Simulation summary

formula, symmetry, system, expt., theory, remark, computed VBM–CBM gap [eV]
NaLa2TaS3O3, Pc, -, -, HSE06, -, 3.21
lithium niobite (LiNbO2), -, biaxially strained by +1.6% in the (11-20) plane, -, r2SCAN, -, 1.68
Cd3STe2, "C2, No. 5", -, -, OFR2, doubtful: the gap is so narrow that the bands may be crossed or inverted, 0.13
La4Pt4SbP3, Imm2, on the lattice of La4Pt4SbAs3, -, HSE06, -, 0.00
Cu3In, "Pm-3m, No. 221", -, -, HSEsol, -, 0.00
BaIPb, "R-3m, No. 166", "uniaxial strain ∥ [11-20]: +3%, transverse dimensions constant", -, HSE06+D3(BJ), -, 0.00
NbS4Y, "P2/c, No. 13", -, -, HSE06, -, 1.46
rock-salt CdS, -, "(001) plane strained biaxially by +2%, remaining dimensions unchanged", "unstrained CdS (greenockite, P63mc): band gap = 2.4 eV", GW (G0W0 from HSE06), -, 1.27
CSi6Sn, "Pm, No. 6", -, -, HISS, doubtful: the cell isn't fully relaxed, 0.00
wurtzite AlP, -, biaxially strained by +0.8% in the (0001) plane, "unstrained AlP (zincblende, F-43m): band gap = 2.45 eV (298 K, indirect)", r2SCAN50, -, 4.86
ordered Cs1.5Rb0.5TlInTe2, "Pm, No. 6", -, -, HSE06, -, 1.61
HgMg4O6Zn, "C2/m, No. 12", -, -, CAM-B3LYP, -, 6.16
GaIn2P2Sb, "P3m1, No. 156", -, -, PBEsol+D3(BJ), -, 0.00
ordered Cd0.25Zn0.75O, "P-4m2, No. 115", -, "Cd0.25Zn0.75O (alloy, P63mc): band gap = 2.46 eV (film, near-band-edge luminescence)", evGW0@PBEsol, -, 1.48
Ru5Ta, "Amm2, No. 38", -, -, HSE06, -, 0.00
LiAgAl2, P4/mmm, -, -, HSE06, -, 0.00
Lu2O2Se, "P-3m1, No. 164", -, -, HSE12s, -, 3.09
chalcopyrite CdSiAs2, I-42d, -, "band gap = 1.55 eV (chalcopyrite, 298 K, direct)", HISS, -, 1.89
SSeW, "P-3m1, No. 164", -, "SSeW (P3m1): optical gap = 1.84 eV (film, 1 layer, photoluminescence band centre)", rev-vdW-DF2, -, 0.80
HfS3Se3Sn2, "R3, No. 146", constrained to the TiSn2S3Se3 lattice, -, HSE06+D3(BJ), -, 1.10
Li2MgSnTe4, "I-4, No. 82", under 2 GPa, -, TASK, -, 1.92
NaPt2S3, "R-3m, No. 166", constrained to the NaPt2Se3 lattice, -, HSE06, -, 1.86
HfS5SeSn2, "Cm, No. 8", "uniaxial strain ∥ [001]: -4.5%, transverse dimensions constant", -, GW (G0W0 from PBE), -, 1.43
Ce3O8Sn, "Pm-3m, No. 221", -, -, PBEsol, -, 0.73